Calculated properties

| compound | symmetry | system | functional | remark | theoretical band gap [eV] | experiment |
|---|---|---|---|---|---|---|
| ordered Ge<sub>0.25</sub>Si<sub>0.75</sub> | #160 | - | GFN1-xTB (tight binding) | - | 0.33 | - |
| Ta<sub>2</sub>YLuO<sub>8</sub> | #5 | - | HSE06@PBE | - | 6.00 | - |
| CrTiC<sub>2</sub> | #166 | (0001) in-plane biaxial strain of +0.8% | GGA-PBEsol | - | 0.00 | - |
| Zn<sub>2</sub>CdMgS<sub>4</sub> | #6 | - | GGA-PBEsol | - | 1.78 | - |
| tetragonal RuSrO<sub>3</sub> | #140 | (001) in-plane biaxial strain of +1% | vdW-DF-C09 | - | 0.00 | unstrained RuSrO3 (phase not stated): band gap = 0 eV (metallic, no gap) |
| stishovite (SiO2) | P42/mnm | - | r2SCAN+D4 | - | 5.96 | optical gap = 8.75 eV (single crystal, 290 K, optical absorption threshold) |
| HgPbS<sub>2</sub> | #156 | - | PW91 | - | 0.70 | - |
| Ni<sub>3</sub>Pd<sub>2</sub>PtSi<sub>3</sub> | #38 | - | RPBE | - | 0.00 | - |
| Ni<sub>3</sub>Mn<sub>3</sub>Ge<sub>2</sub> | #38 | - | PW91 | - | 0.00 | - |
| ordered W<sub>0.25</sub>Mo<sub>0.75</sub>S<sub>2</sub> | #44 | (010) in-plane biaxial strain of -1.5% | GFN1-xTB (tight binding) | doubtful: it relaxed to a cell whose proportions differ from the given one's by over 8% | 1.31 | - |
| SnCuAg<sub>2</sub> | #31 | (100) in-plane biaxial strain of -1.6% | LDA | - | 0.00 | - |
| V<sub>2</sub>Sn<sub>3</sub>O<sub>8</sub> | - | two-dimensional crystal, +3.6% in-plane biaxial strain | r2SCAN+rVV10 | - | 2.38 | - |